Calculated properties

We ran evGW@r2SCAN on a neutral Sn vacancy (site 1 of 2) in Mg3Sn2ZnO6 in Pm (24-atom cell) (remark: doubtful) and found that its calculated largest gap near E_F is 2.204 eV.
We ran ωB97X on a copper-on-boron substitution in w-boron nitride in P6₃mc, hexagonal (1/24 substitution) (remark: doubtful: the run may have ended in a false, metastable or unconverged electronic or spin state) and found that its calculated largest gap near E_F is 4.885 eV and its calculated electronic gap between occupied and empty levels is 0.000 eV. Measurements on undoped BN (phase not stated) find a band gap of 6.4 eV (300 K, indirect).
When AgNCO in P21/m is calculated with r2SCAN+rVV10, the calculated largest gap near E_F is 3.190 eV and the calculated electronic gap between occupied and empty levels is 3.190 eV.
When indium(II) bromide (InBr2) in Pnna, #52 is calculated with AM05, the calculated largest gap near E_F is 2.235 eV and the calculated electronic gap between occupied and empty levels is 2.235 eV.
When a bromine-for-iodine substitution (BrI) in Rb2MgCl2I2 in I4/mmm, #139 (1 out of 10) is calculated with DD-PBE0, the calculated largest gap near E_F is 5.977 eV and the calculated electronic gap between occupied and empty levels is 5.977 eV.
When Cd5HgSe6 in Cm, #8 is calculated with DFT-PBEsol, the calculated largest gap near E_F is 0.240 eV and the calculated electronic gap between occupied and empty levels is 0.240 eV.
When hexagonal LiO in P63/mmc is calculated with MVS, the calculated largest gap near E_F is 3.046 eV and the calculated electronic gap between occupied and empty levels is 3.046 eV. When LiO (P63/mmc) is measured, the optical gap is 3.0 eV (powder, 295 K, UV/Vis diffuse reflectance).
We ran r2SCAN+rVV10 on K2SrThS4 in P2/m, #10 and found that its calculated largest gap near E_F is 2.717 eV and its calculated electronic gap between occupied and empty levels is 2.717 eV.